crystal; space group; system; theory; remark; theoretical smallest direct gap [eV]; measured
rock-salt InN; Fm-3m; -; HSEsol; -; 1.758; InN (P63mc): band gap 0.7 eV (300 K, direct)
Ga₃P₂Sb; No. 156; -; HSE06 hybrid DFT; doubtful: the step to a band edge, which was taken from another method's bands, may not hold here; 0.407; Ga3P2Sb (alloy, F-43m): band gap 1.65 eV (film)
SiGe₂N₄; No. 11; -; HSE06@PBE; -; 4.513; -
NaNCO; No. 160; +2.4% [0001] uniaxial strain, lateral dimensions fixed; PBE0; -; 6.706; -